{"formula": "beryllium selenide (BeSe)", "sg": "P-3m1", "xc": "r²SCAN+D3(BJ)", "remark": "without LO-TO splitting", "top zone-centre optical mode [cm⁻¹]": 515, "experimental value": "BeSe (F-43m): highest zone-centre phonon 501 cm⁻¹ (film, Raman scattering)"}
{"formula": "NbGa", "sg": "Cmcm", "case": "(010) plane strained biaxially by -1.5%, remaining dimensions unchanged", "xc": "HSEsol", "remark": "without LO-TO splitting", "top zone-centre optical mode [cm⁻¹]": 330}
{"formula": "Ga2SiTe", "sg": "I-42d", "case": "uniaxial [001] strain of -2%", "xc": "PBEsol", "remark": "without LO-TO splitting", "top zone-centre optical mode [cm⁻¹]": 401}
{"formula": "NaTl2InBr4", "sg": "P2/m", "xc": "PET-MAD-S 1.6 (machine-learned potential)", "remark": "without LO-TO splitting", "top zone-centre optical mode [cm⁻¹]": 125}
{"formula": "L12 Fe3Pt", "case": "-3% (111) biaxial strain", "xc": "r²SCAN", "remark": "without LO-TO splitting", "top zone-centre optical mode [cm⁻¹]": 300}
{"formula": "stannite Cu2CdGeSe4", "sg": "I-42m", "case": "+0.8% uniaxial strain along [100]", "xc": "PBEsol", "remark": "without LO-TO splitting", "top zone-centre optical mode [cm⁻¹]": 259, "experimental value": "unstrained Cu2CdGeSe4 (Pmn21): highest zone-centre phonon 277 cm⁻¹ (powder, 295 K, micro-Raman)"}
{"formula": "ordered Hf0.2Zr0.8Se2", "sg": "P-3m1", "case": "uniaxial [11-20] strain of +2%", "xc": "rVV10", "remark": "without LO-TO splitting", "top zone-centre optical mode [cm⁻¹]": 243}
{"formula": "SrAg5", "sg": "P6/mmm", "case": "+3% (11-20) biaxial strain", "xc": "LDA", "remark": "without LO-TO splitting", "top zone-centre optical mode [cm⁻¹]": 233}
{"formula": "Zr3Rh2In3", "sg": "P-62m", "xc": "PBEsol", "remark": "without LO-TO splitting", "top zone-centre optical mode [cm⁻¹]": 193}
{"formula": "TaPt8", "sg": "I4/mmm", "case": "+1.6% [100] uniaxial strain, lateral dimensions fixed", "xc": "PET-OMat-S (machine-learned potential)", "remark": "without LO-TO splitting", "top zone-centre optical mode [cm⁻¹]": 166}
{"formula": "InSiCN", "sg": "P3m1", "xc": "PET-OMat-S (machine-learned potential)", "remark": "without LO-TO splitting", "top zone-centre optical mode [cm⁻¹]": 796}
{"formula": "CdZn2In2O6", "sg": "R3m", "xc": "PBEsol", "remark": "without LO-TO splitting", "top zone-centre optical mode [cm⁻¹]": 663}
{"formula": "Hf2B", "sg": "R3m", "xc": "r²SCAN", "remark": "without LO-TO splitting", "top zone-centre optical mode [cm⁻¹]": 782}
{"formula": "marcasite-type iron diselenide", "sg": "Pnnm", "case": "+3% (010) biaxial strain", "xc": "r²SCAN", "remark": "without LO-TO splitting", "top zone-centre optical mode [cm⁻¹]": 305}
{"formula": "Sr4SbCl5", "sg": "Immm", "case": "on the lattice of Ba4SbCl5", "xc": "r²SCAN", "remark": "without LO-TO splitting", "top zone-centre optical mode [cm⁻¹]": 162}
{"formula": "VCrB2", "sg": "Amm2", "xc": "HSE06", "remark": "without LO-TO splitting", "top zone-centre optical mode [cm⁻¹]": 800}
{"formula": "B1 indium(III) nitride", "case": "uniaxial [111] strain of -1%", "xc": "HSE06", "remark": "without LO-TO splitting", "top zone-centre optical mode [cm⁻¹]": 286, "experimental value": "InN (F-43m): highest zone-centre phonon 457 cm⁻¹ (film, Raman scattering)"}
{"formula": "Rh5Zn", "sg": "P4/mmm", "case": "+0.8% biaxial strain in the (001) plane", "xc": "HSE06", "remark": "without LO-TO splitting", "top zone-centre optical mode [cm⁻¹]": 236}
{"formula": "ordered ZnGeP1.5Sb0.5", "sg": "C2", "xc": "r²SCAN", "remark": "without LO-TO splitting", "top zone-centre optical mode [cm⁻¹]": 371}
{"formula": "MoZr3Nb2N6", "sg": "P-6m2", "xc": "PBEsol", "remark": "without LO-TO splitting", "top zone-centre optical mode [cm⁻¹]": 654}
{"formula": "LiSr2NS", "sg": "P4/mmm", "xc": "PBEsol", "remark": "without LO-TO splitting", "top zone-centre optical mode [cm⁻¹]": 610}
{"formula": "Mg3NbIr4", "sg": "P4/mmm", "xc": "SevenNet-0 (machine-learned potential)", "remark": "without LO-TO splitting", "top zone-centre optical mode [cm⁻¹]": 327}
{"formula": "CdHgZn4Te6", "sg": "P3m1", "xc": "Stillinger-Weber (force field)", "remark": "without LO-TO splitting", "top zone-centre optical mode [cm⁻¹]": 273}
{"formula": "Ba2BiSbO6", "sg": "R-3", "xc": "r²SCAN", "remark": "without LO-TO splitting", "top zone-centre optical mode [cm⁻¹]": 684}
{"formula": "Ti3C2N", "sg": "I4/mmm", "xc": "SevenNet-l3i5 (machine-learned potential)", "remark": "without LO-TO splitting", "top zone-centre optical mode [cm⁻¹]": 689}
{"formula": "alpha-oxygen", "sg": "C2/m", "case": "under 4.5 GPa pressure", "xc": "LDA", "remark": "without LO-TO splitting", "top zone-centre optical mode [cm⁻¹]": 1607}
{"formula": "ordered Cd0.2Hg0.8Se0.6Te0.4", "sg": "Imm2", "case": "+1.6% (001) biaxial strain", "xc": "PBEsol", "remark": "without LO-TO splitting", "top zone-centre optical mode [cm⁻¹]": 167}
{"formula": "N", "sg": "C2221", "case": "at 3 GPa", "xc": "vdW-DF3-opt1", "remark": "without LO-TO splitting", "top zone-centre optical mode [cm⁻¹]": 2375, "experimental value": "N2 (Pa-3) at ambient pressure: highest zone-centre phonon 2328 cm⁻¹ (Raman)"}
{"formula": "MgGa2", "sg": "P6/mmm", "xc": "HSE06", "remark": "without LO-TO splitting", "top zone-centre optical mode [cm⁻¹]": 195}
{"formula": "WVGeSi3", "sg": "Amm2", "xc": "PET-MAD-S 1.6 (machine-learned potential)", "remark": "without LO-TO splitting", "top zone-centre optical mode [cm⁻¹]": 420}
{"formula": "ordered Hf0.5Ti0.5Li", "sg": "P4mm", "xc": "MACE-MPA-0 (machine-learned potential)", "remark": "without LO-TO splitting", "top zone-centre optical mode [cm⁻¹]": 310}
{"formula": "ZrAs2O6F2", "sg": "P-3m1", "case": "under 8 GPa pressure", "xc": "r²SCAN+D3(BJ)", "remark": "without LO-TO splitting", "top zone-centre optical mode [cm⁻¹]": 1053}